Calculated properties

We ran HSE06@PBE on GaAlAs2 in P2/m and found that its calculated lowest direct bandgap is 0.673 eV.

When ordered In0.5Ga0.5As in P3m1 (+1.5% biaxial strain in (11-20), no Poisson relaxation) is calculated with mBJ, the calculated lowest direct bandgap is 0.370 eV. In the lab, In0.5Ga0.5As (alloy, F-43m) shows a band gap of 0.72 eV (polycrystal, 300 K, direct, n = 5e16 to 2.5e18 cm-3, photoconductivity).

When NaLuO2 in I41/amd (+2.25% equibiaxial strain in (001)) is calculated with optB88-vdW, the calculated lowest direct bandgap is 3.802 eV.

When Hf3ZrS8 in P-42m is calculated with RPBE, the calculated lowest direct bandgap is 0.944 eV.

We ran r²SCAN on ordered Hf0.25Zr0.5Ti0.25O2 in P-42m (under an applied pressure of 7.5 GPa) and found that its calculated lowest direct bandgap is 3.924 eV.

We ran rev-vdW-DF2 on Ge2In2O5 in P-3m1 and found that its calculated lowest direct bandgap is 0.430 eV.

We ran PBE0@PBE on MgGeO3 in R32 (in the unit cell of MgSnO3) and found that its calculated lowest direct bandgap is 4.100 eV. In the lab, unstrained MgGeO3 (Pbca) shows an optical gap of 5.68 eV (polycrystal, 295 K, diffuse reflectance).

We ran GW (G0W0 from PBE) on corundum-type Ga2O3 and found that its calculated lowest direct bandgap is 4.303 eV. In experiments on Ga2O3 (R-3c), the smallest direct gap is 5.3 eV (α (corundum)).

We ran HSE06 on ordered Cd0.5Zn0.5Se in P-4m2 (in the unit cell of CdZnS2) and found that its calculated lowest direct bandgap is 2.182 eV. When unstrained Cd0.5Zn0.5Se (alloy, F-43m) is measured, the band gap is 2.1 eV (experimental value quoted from Adachi's 2009 compilation).

When pyrite-type ZnSe2 in Pa-3 is calculated with PBEsol, the calculated lowest direct bandgap is 0.838 eV.

When ordered Mg0.25Cd0.25Zn0.5O in Cm is calculated with PBEsol, the calculated lowest direct bandgap is 0.708 eV.

When InAl2N3 in P-3m1 is calculated with PBE+D2, the calculated lowest direct bandgap is 1.593 eV.

We ran PBE on BaAl2HfO6 in P4/mmm and found that its calculated lowest direct bandgap is 2.490 eV.

When Y2ZrO5 in C2/c (+2.25% equibiaxial strain in (001)) is calculated with PBEsol, the calculated lowest direct bandgap is 4.295 eV.

We ran HSE06@PBE on LuBiAl2O6 in R32 and found that its calculated lowest direct bandgap is 3.775 eV.

When ordered In0.25Al0.75As in Amm2 (in the unit cell of GaAl3As4) is calculated with HSE06@PBE, the calculated lowest direct bandgap is 1.908 eV.

We ran PBE+D3 on ordered In1.5Ga0.5S3 in R3 and found that its calculated lowest direct bandgap is 0.377 eV.

We ran HSE06 on ordered ZnS0.8Se0.2 in I-4m2 and found that its calculated lowest direct bandgap is 3.162 eV.

We ran HSE06 on cubic SrTiO3 in Pm-3m (-1.5% biaxial strain in the (111) plane) and found that its calculated lowest direct bandgap is 3.652 eV. In the lab, unstrained SrTiO3 (cubic perovskite, Pm-3m) shows a smallest direct gap of 3.75 eV.

When BN in Fmm2 (+1.5% biaxial strain in (010), no Poisson relaxation) is calculated with HSE06@PBE, the calculated lowest direct bandgap is 5.829 eV. When BN (hexagonal (h-BN), P63/mmc) is measured, the smallest direct gap is 6.45 eV (film, doped, 300 K, photocurrent excitation spectroscopy).

We ran vdW-DF-C09 on Ge2SbAlSe5 in P3m1 and found that its calculated lowest direct bandgap is 0.629 eV.

When ordered CdS0.4Se0.4Te0.2 in I-4m2 (under an applied pressure of 1 GPa) is calculated with PBEsol, the calculated lowest direct bandgap is 0.421 eV.

We ran HSE06@PBE on Ag2TeO3 in C2/m (-2% uniaxial strain along [100]) and found that its calculated lowest direct bandgap is 2.503 eV.

When HfSe2 in I-42d is calculated with PBEsol (remark: doubtful: it relaxed to a cell whose proportions differ from the given one's by over 8%), the calculated lowest direct bandgap is 1.989 eV. Experiment gives HfSe2 (1T, P-3m1) a smallest direct gap of 2.02 eV (reflectivity).

When ordered Ge0.5Si0.5O2 in C2 (under an applied pressure of 9 GPa) is calculated with PBE0@PBE, the calculated lowest direct bandgap is 7.106 eV.

When ordered AlP0.5Sb0.5 in R3m (+0.5% equibiaxial strain in (0001)) is calculated with HSE06, the calculated lowest direct bandgap is 1.053 eV.

When an atomically thin sheet of SnSc2Te4 is calculated with r²SCAN, the calculated lowest direct bandgap is 1.150 eV.

When BaYbPBr in R3m is calculated with PBE (remark: 4f levels left out), the calculated lowest direct bandgap is 1.453 eV.

When Ga3B3N5P in P3m1 is calculated with rev-vdW-DF2, the calculated lowest direct bandgap is 0.351 eV.

We ran rev-vdW-DF2 on GeBi3SbTe7 in P3m1 (+1.5% equibiaxial strain in (0001)) and found that its calculated lowest direct bandgap is 0.250 eV.

We ran SCAN on AlBP2 in P3m1 (+2% biaxial strain in the (0001) plane) and found that its calculated lowest direct bandgap is 1.111 eV.

When AlBN2 in Cm (-1.6% equibiaxial strain in (100)) is calculated with GW (G0W0 from PBE), the calculated lowest direct bandgap is 5.198 eV.